Calculated properties

Re2CuGa intermetallic [P4/mmm] | PET-OMat-S (machine-learned potential) | ΔE_f: 0.45 eV per atom
Al3In2NP4 [R3m], with the lattice vectors of In2Al3NAs4 | BLYP | calculated electronic band gap: 0.00 eV
tungsten sulfide (WS2), free-standing 2D crystal | DFT-PBEsol | IP: 5.70 eV
BrCl2K3 [P-3m1] | SCAN | CBM effective mass: 0.39 m₀
iron niobium oxide (FeNbO4) [Cmmm], spin-polarized, FM | WC | atomic volume: 11.0 Å³ per atom; vs experiment: FeNbO4 (P2/c): volume 10.82 Å³/atom (diffraction)
RuNi2Cu2 [C2/m], -1.5% biaxial strain in the (100) plane | DFT-PBEsol | total magnetic moment per atom: 0.37 μB/atom
CuSO4 [F-43m], at 1.5 GPa | DFT-r2SCAN | atomic volume: 19.3 Å³ per atom; vs experiment: CuSO4 (Pnma) at ambient pressure: volume 11.27 Å³/atom (100 K, diffraction)
titanium sulfide (TiS3) [P21/m], ε_biax = -1.5% in the (001) plane | GFN1-xTB (tight binding) | atomic volume: 15.9 Å³ per atom; vs experiment: unstrained TiS3 (P21/m): volume 18.12 Å³/atom (293 K, diffraction)
Al3AsPSb [P3m1] | DFT-PBE | orientationally averaged effective hole mass (harmonic average): 0.243 m₀ | shear modulus (VRH average): 36.94 GPa | Young's modulus E in the Hill approximation: 92.76 GPa | elastic tensor component C11: 117.8 GPa | elastic tensor component C12: 37.52 GPa
21R-CSi | revPBE | calculated minimum direct band gap: 2.975 eV; vs experiment: CSi (cubic, F-43m): smallest direct gap 6.0 eV (300 K)
ordered In0.5Al0.5N [P3m1] | SevenNet-l3i5 (machine-learned potential) | elastic tensor component C44: 58.63 GPa | Voigt-Reuss-Hill Poisson ratio ν_VRH: 0.297 | Vickers hardness predicted by an empirical model: 10.45 GPa | polycrystalline longitudinal sound velocity: 6.728 km s⁻¹ | S-wave velocity of the polycrystalline material: 3.613 km s⁻¹ | elastic-constant Debye temperature T_D: 507.0 K
bismuth sulfide (Bi2S3) [R-3m] | PBEsol+D3(BJ) | calculated minimum direct band gap: 0.252 eV; vs experiment: Bi2S3 (Pnma): smallest direct gap 1.7 eV (electrodeposited film)
ordered Mg0.5Cd0.5CoO2 [Pm] | MACE-MPA-0 (machine-learned potential) | atomic volume: 13.3 Å³ per atom
MgGeO3 [R32], -2.4% biaxial strain in the (0001) plane | rigid-ion Morse (force field) | strain energy: 15.02 meV/atom | direction-averaged in-plane stress σ_ip (positive for tension): -10.64 GPa
terbium nitride (TbN) [Fm-3m] | DFT-PBEsol | average Fermi velocity: 1.717 10⁵ m/s | largest on-site spin moment: 6.313 μB; vs experiment: ordered moment 7 μB (rock salt, for Tb)
Sc2InAlN4 [P2/m], +2.25% uniaxial strain along [001] | DFT-HSE06 | calculated electronic band gap: 2.62 eV
C2SiW [P3m1] | DFT-PBE | ΔE_f: 0.28 eV per atom
GaBAsSb [R3m] | DFT-PBEsol | calculated electronic band gap: 0.56 eV
cobalt nickel germanide (CoNi2Ge6) [I4/mmm] | PW91 | atomic volume: 15.7 Å³ per atom
terbium bismuth oxide (Tb2BiO2) [I4/mmm], ε_biax = -1.5% in the (100) plane | DFT-PBE (remark: doubtful) | strain energy: 3.423 meV/atom
orthorhombic SiSe2 [Ibam], +1.5% biaxial strain in the (001) plane | r²SCAN+rVV10 | atomic volume: 28.7 Å³ per atom; vs experiment: unstrained SiSe2 (Ibam): volume 28.28 Å³/atom (diffraction)
TaVMoSi6 [P2], +2.4% biaxial strain in the (001) plane | DFT-PBE | atomic volume: 14.3 Å³ per atom
ordered Sc0.5In0.5N [Pmn21] | MACE-MPA-0 (machine-learned potential) | atomic volume: 15.4 Å³ per atom
tantalum niobium titanium nitride (TaNbTiN3) [P-62m] | DFT (LDA) (remark: doubtful: it includes the strain energy of another functional's geometry) | ΔE_f: -1.70 eV per atom
Cl2CrSb2W [P-6m2] | rev-vdW-DF2 | atomic volume: 22.3 Å³ per atom
niobium antimonide (NbSb2) [C2/m] | DFT-r2SCAN | minimum first-shell distance around Sb: 2.813 angstrom | longest Sb bond length in the first coordination shell: 3.049 angstrom
wurtzite CSn, ε_biax = +1.5% in the (0001) plane | PW91 | orientationally averaged effective hole mass (harmonic average): 0.169 m₀
ordered MgTe0.25Se0.75 [R3m] | DFT-PBE (remark: without LO-TO splitting) | highest optical phonon frequency at Γ: 313 cm-1
ordered W0.25Mo0.75S2 [Pmm2], +3% biaxial strain in (010), no Poisson relaxation | DFT (LDA) | CBM effective mass: 0.59 m₀
Ge2HfO8Si [Cmm2] | PET-OMat-S (machine-learned potential) | atomic volume: 10.1 Å³ per atom
O6Si2Ti [C222], ε_biax = +2.4% in the (100) plane | rigid-ion Morse (force field) | atomic volume: 15.9 Å³ per atom
indium gallium phosphide (InGa2P3) [I-4m2], uniaxial [100] strain of -3.6%, laterally clamped | DFT-r2SCAN | frequency of the lowest Γ-point optical mode (negative values denote imaginary frequencies): 73.74 cm-1 | mean clamped-ion dielectric constant: 9.363 | long-wavelength index of refraction (isotropic average): 3.060